Simulation summary

Within PET-OMat-S+D3(BJ) (machine-learned potential), rhombohedral InAl4N5 (R-3m) (-0.8% biaxial strain parallel to (0001)) is found to have a volume of 8.9 Å³/atom.
Ba2OTe (P4/nmm) was studied in PBEsol (remark: without LO-TO splitting), where its top optical phonon equals 380 cm-1.
orthorhombic Pt4AgTiCu4 (Pmmm) (-1.5% biaxial strain parallel to (100)) was studied in HSE06, where its density of states within about 0.2 eV of the Fermi level equals 0.296 states/eV per atom, its energy relative to the unstrained cell equals 3.984 meV/atom and its mean in-plane stress, positive in tension equals -2.778 GPa.
cubic CrFeCoSi (F-43m) was studied in SCAN, where its net moment equals 0.75 μB/atom. When CrFeCoSi (alloy, Fm-3m) is measured, the saturation moment per atom is 0.705 μB (saturation magnetization).